Computed values

hexagonal Ag2PdSn in P-6m2, #187, (11-20) surface plane, film 9.0 angstroms in thickness by r2SCAN+SOC (remark: doubtful: it includes the strain energy of another functional's geometry) => specific surface energy 0.6 J/m2
hexagonal Zr3V2Ge3 in P6_3/mcm, #193 by HSE06 => electronic density of states near the Fermi level (within about 0.4 eV) 0.437 states/eV per atom
orthorhombic CsLiAg2Br4 in I222, #23 by BLYP => ΔHf -1.3 eV/atom
tetragonal Y2Au3Al4Sn in P-4m2, #115, neutral Al monovacancy (VAl) (site 1 of 3), simulation box of 40 atoms by r2SCAN => mean outward relaxation of the nearest neighbours around the defect -0.025 Å, maximum atomic displacement in the host lattice 0.040 Å
Ca2NiCu in R3m, (11-20) surface, 6.1 Å film by PBEsol => specific surface energy 0.9 J/m2
monoclinic HfVO4 in P2/c, #13, neutral O monovacancy (v(O)) (4-fold site), simulation box of 24 atoms by HSE06 => computed highest occupied to lowest unoccupied eigenvalue gap 0.911 eV, total spin magnetic moment of the cell 4 μB, largest single-site spin moment (m_max) 1.547 μB
hcp Ca in P6_3/mmc, #194 by PBEsol => volume 41 A^3/atom; vs experimental value: Ca (Fm-3m): volume = 43.93 Å³/atom (298 K, diffraction)
TaNO in I41md, (110) surface, 9.7 Å film by r2SCAN => electron affinity (EA) 4.1 eV
ZrMoS2Te2 in Cm, sheet, 2 layers by r2SCAN+rVV10 => electronic density of states near the Fermi level (within about 0.2 eV) 0.683 states/eV per atom
rhombohedral Cd3Hg2STe4 in R3m, #160, (11-20) surface plane, film 6.8 angstroms in thickness by LDA => computed band gap Eg 1.2 eV
tetragonal Au5SiSb in P4/mmm, #123 by PBEsol => cell parameter a 4.295 Å, unit cell dimension c 6.957 Å
Ta3Ti2C5 in R-3m, Nb substituting for Ti, 25% Nb by SG4 => electronic density of states near the Fermi level (within about 0.4 eV) 0.304 states/eV per atom
post-perovskite MgGeO3 in Cmcm, In substituting for Ge, 16.7% In by TM => total spin magnetic moment of the cell 1 μB, largest single-site spin moment (m_max) 0.149 μB
tetragonal Mg6AuGa in I4/mmm, #139, (100) surface plane, film 7.4 angstroms in thickness by HSE06 => electronic density of states near the Fermi level (within about 0.2 eV) 0.305 states/eV per atom
rhombohedral Ti2Cr2C3N in R-3m, #166 by r2SCAN-L => electronic density of states near the Fermi level (within about 0.4 eV) 0.576 states/eV per atom
orthorhombic TiRuSi in Pnma, #62, Ge dopant on a Si site (GeSi), substituted fraction x = 1/8 by mBEEF (remark: doubtful: it includes the strain energy of another functional's geometry) => ΔE_sub 0.4 eV
tetragonal CaZrV2O8 in I-4m2, #119 by HSE06 => computed direct gap Eg,dir 4.071 eV
tetragonal Ca3Pd2 in P4/mbm, #127 by MACE-MPA-0 (machine-learned potential) (remark: without LO-TO splitting) => highest Γ-point phonon frequency 198 cm^-1
cubic ZrIrCuAl in F-43m, #216 by MS1 => computed band gap Eg 0.0 eV
monoclinic Ca4MnHgO6 in C2/m, #12 by TASK => net magnetization 0.4 Bohr magnetons per atom
orthorhombic AgCu6 in Immm, #71, (110) surface plane, film 4.2 angstroms in thickness by SG4 (remark: doubtful) => electronic density of states near the Fermi level (within about 0.2 eV) 0.357 states/eV per atom
tetragonal NiAuSn4 in P4/mmm, #123 by PBEsol => electronic density of states near the Fermi level (within about 0.2 eV) 0.434 states/eV per atom
tetragonal Bi2O2Se in I4/mmm, #139, Ag dopant on a Bi site (AgBi), substituted fraction x = 1/10 by r2SCAN => ΔE_sub 2.3 eV
tetragonal MgScZr in P4/nmm, #129 by PBEsol => electronic density of states near the Fermi level (within about 0.2 eV) 0.851 states/eV per atom, GH 32.24 GPa, modulus of elasticity (Hill average) 81.90 GPa, C11 115.8 GPa, C12 20.05 GPa, C13 44.92 GPa